First-principles data

formula & symmetry & theory & volume [Å³/atom] & measured \\
\hline
C$_{14}$H$_{14}$I$_{6}$Sn & Cc, No. 9 & PET-OMAD-S (machine-learned potential) & 16.5 & volume = 16.88 Å³/atom (300 K, diffraction) \\